First-principles data

rhombohedral Co4PtNi2Al (R-3m) by PET-OMat-S (machine-learned potential) → second-order elastic constant C11 309.7 GPa, second-order elastic constant C12 156.6 GPa, second-order elastic constant C13 94.37 GPa, second-order elastic constant C33 351.3 GPa, second-order elastic constant C44 38.65 GPa
tetragonal Pb2GaSbO6 (P4/mmm), +2.25% uniaxial strain along [110], other dimensions held by LDA → calculated band gap Eg 0.21 eV
orthorhombic Cd2MnSeTe2 (Imm2), -2% biaxial strain in the (001) plane by HSE06 → calculated band gap Eg 1.40 eV
hexagonal Nb5C6 (P63/mcm) by rev-vdW-DF2 (remark: doubtful: it includes the strain energy of another functional's geometry) → heat of formation -0.14 eV atom⁻¹
A-type lanthanum oxide, +1% uniaxial strain along [0001] by SevenNet-l3i5+D3(BJ) (machine-learned potential) → volume 16.3 Å³/atom [observed: unstrained La2O3 (Ia-3): volume = 18.62 Å³/atom (diffraction)]
trigonal ordered Ga0.5Al0.5P (P3m1), +1% uniaxial strain along [1-100] by GGA-PBEsol → strain energy 0.837 meV atom⁻¹, tension-positive uniaxial stress 1.306 GPa
cubic ordered Mg0.5Zn0.5Ga2O4 (F-43m) by MACE-MPA-0 (machine-learned potential) → polycrystalline longitudinal sound velocity 6.897 km s⁻¹, S-wave velocity of the polycrystalline material 3.638 km s⁻¹, θD from the mean sound velocity 548.1 K
rhombohedral ordered InTe0.5Se0.5 (R3m) by PBE+D3(BJ) (remark: doubtful: the gap is so narrow that the bands may be crossed or inverted) → calculated band gap Eg 0.05 eV